crystal, space group, case, functional, remark, result, observed
K3InF6, "I4/m, No. 87", -, DFT (PBEsol), without LO-TO splitting, highest optical phonon frequency at Γ 488 1/cm, -
HfNi4S4, "I-42m, No. 121", "(110) biaxial strain, ε = -0.5%", DFT (r2SCAN), -, V/N 16.4 Å3/atom, -
Cd8SeS3Te4, "Pm, No. 6", -, PET-MAD-S 1.6 (machine-learned potential), -, V/N 30.5 Å3/atom, -
Au6AgAl2, Fmmm, -, hybrid DFT (HSE06), -, D(E) averaged from about 0.2 eV below to about 0.2 eV above E_F 0.228 states/eV per atom, -
epsilon-FeSi, P213, -, DFT (r2SCAN), -, calculated band-gap energy 0.33 eV, "band gap = 0.06 eV (B20 cubic chiral, single crystal, electrical resistivity)"
Ti3PbO, Pm-3m, -, DFT-LDA, doubtful, V/N 14.3 Å3/atom, -
MgBeZn2S4, "I-42m, No. 121", -, hybrid DFT (HSE06), -, conduction-band effective mass 0.25 m₀, -
MgCd4Zn3Se8, "P3m1, No. 156", at the lattice parameters of MgCd4Zn3S8, hybrid DFT (HSE06), -, calculated min. direct gap 1.982 eV, -
Pb2ZnHgTe4, "P2/m, No. 10", under an applied pressure of 6 GPa, DFT (r2SCAN), -, D(E) averaged from about 0.2 eV below to about 0.2 eV above E_F 0.241 states/eV per atom, -
V2IrNi2Si4, "P3m1, No. 156", [0001] axis strained uniaxially by +2%, SevenNet-l3i5 (machine-learned potential), -, V/N 14.3 Å3/atom, -
C10H7N3, "P-1, No. 2", -, r²SCAN+D3(BJ), -, distance from H to its farthest first-shell neighbor 1.083 Å, -
MoPd3, "P6_3/mmc, No. 194", -, hybrid DFT (HSE06), without LO-TO splitting, highest optical phonon frequency at Γ 240 1/cm, -